Compound & Symmetry & measured & Functional & Volume [Å³ per atom] \\
\hline
tetragonal Ca$_3$W$_2$N$_6$ & No. 139 & - & r2SCAN meta-GGA & 13.5 \\
Mg6Ni16As7 & Fm-3m & - & r2SCAN meta-GGA & 12.9 \\
Lu$_2$CdS$_4$ thiospinel & - & volume 23.41 Å³/atom (diffraction) & r2SCAN meta-GGA & 24.2 \\
tetragonal Ti$_6$C$_2$N & No. 136 & - & r2SCAN meta-GGA & 12.8 \\
Cu3NbSeS3 & R3m & - & r2SCAN meta-GGA & 21.1 \\
melilite-type Ba$_2$FeGe$_2$O$_7$ & - & - & r2SCAN+U & 16.6 \\
hexagonal dihafnium sulfide & No. 194 & - & r2SCAN meta-GGA & 19.4 \\
Lu3BiO3 & C2/m & - & r2SCAN meta-GGA & 17.6 \\
monoclinic Ba$_2$Mg$_2$P$_3$ & No. 12 & - & r2SCAN+rVV10 & 26.4 \\
monoclinic Zr(AsO$_4$)F & No. 12 & - & r2SCAN meta-GGA & 13.0 \\
tetragonal zinc tetraphosphide & No. 92 & - & r2SCAN meta-GGA & 18.3 \\
monoclinic Rb$_2$Bi$_2$(SeO$_3$)$_3$F$_2$ & No. 8 & volume 16.72 Å³/atom (293 K, diffraction) & r2SCAN meta-GGA & 16.9 \\
monoclinic ZnRuO$_4$ & No. 13 & - & r2SCAN meta-GGA & 10.6 \\
Bi4Te3Se3 & R3m & - & r2SCAN+rVV10 & 32.0 \\
tetragonal FeVSbO$_6$ & No. 102 & - & r2SCAN+U & 10.6 \\
monoclinic TlCr$_2$V$_3$S$_8$ & No. 8 & - & r2SCAN meta-GGA & 18.5 \\
monoclinic Ge$_3$AsP$_2$ & No. 12 & - & r2SCAN+rVV10 & 22.2 \\
hexagonal bismuth sesquioxide & No. 186 & Bi2O3 (P-421c): volume 16.88 Å³/atom (diffraction) & r2SCAN meta-GGA & 15.2 \\
monoclinic Ca$_2$ZrSi$_4$O$_{12}$ & No. 11 & - & r2SCAN meta-GGA & 13.5 \\
monoclinic Cu$_2$ZnSiTe$_2$Se$_2$ & No. 5 & - & r2SCAN meta-GGA & 23.8 \\
trigonal ZnMnTeO$_6$ & No. 163 & - & r2SCAN+U & 10.7 \\
monoclinic Sc$_3$RuC$_4$ & No. 12 & volume 11.50 Å³/atom (293 K, diffraction) & r2SCAN meta-GGA & 11.5 \\
Cu2S & P43212 & volume 15.02 Å³/atom (diffraction) & r2SCAN meta-GGA & 14.6 \\
Na2ZnSi2O6 & Fdd2 & volume 12.87 Å³/atom (diffraction) & r2SCAN meta-GGA & 12.8 \\